Benchmark for 2H graphite (C)

Debye temperature. Calculations give 1160 K with r2SCAN+rVV10. Experiment gives 413 K (graphite, compiled low-temperature limit) and 402 K (graphite, 0 K).

Poisson's ratio. Calculations give 0.201 with DFT (LDA), 0.206 with rVV10, 0.207 with rev-vdW-DF2, 0.246 with GFN1-xTB (tight binding), 0.21 with r2SCAN+rVV10 and 0.211 with optB88-vdW. Experiment gives 0.31 (graphite, polycrystal, 298 K, isotropic graphite, extrapolated to zero porosity).

Density. Calculations give 2.239 g/cm³ with rVV10, 2.27 g/cm³ with r2SCAN+D4, 2.27 g/cm³ with r2SCAN+D3, 2.29 g/cm³ with r2SCAN+rVV10 and 2.291 g/cm³ with rev-vdW-DF2. Experiment gives 3.52 g/cm³ (hexagonal diamond (lonsdaleite, 2H), theoretical density from lattice constants), 3.51 g/cm³ (lonsdaleite (hexagonal diamond), calculated density), 2.2 g/cm³ (pyrolytic graphite, 298 K) and 2.25 g/cm³ (hexagonal, 293 K).

Longitudinal speed of sound. Calculations give 11.9 km/s with r2SCAN+rVV10. Measurements give 4.21 km/s (graphite, sample density 2.17 g/cm3).

Bulk modulus. Calculations give 155.8 GPa with rVV10, 162 GPa with r2SCAN+D4, 166 GPa with optB88-vdW, 180.7 GPa with GFN1-xTB (tight binding), 159.8 GPa with rev-vdW-DF2, 165 GPa with r2SCAN+rVV10 and 159.6 GPa with DFT (LDA). Experiment gives 33.8 GPa (graphite, 298 K, X-ray compression) and 35.8 GPa (graphite, AB stacked, derived from measured elastic constants).

Grüneisen parameter at 300 K. Calculations give 0.49 with r2SCAN+rVV10. Experiment gives 0.38 (graphite, along c) and 0.8 (hexagonal graphite, along c, 273 K).